DFT results

Calculations on monoclinic InLiO (C2/m, No. 12) (at 2 GPa) with r²SCAN yield a volume of 16 Å³/atom.

Calculations on tetragonal sodium (I4/mmm, No. 139) with PET-OMat-S (machine-learned potential) yield a volume of 37 Å³/atom. When Na (Im-3m) is measured, the volume is 37.71 Å³/atom (5 K, diffraction).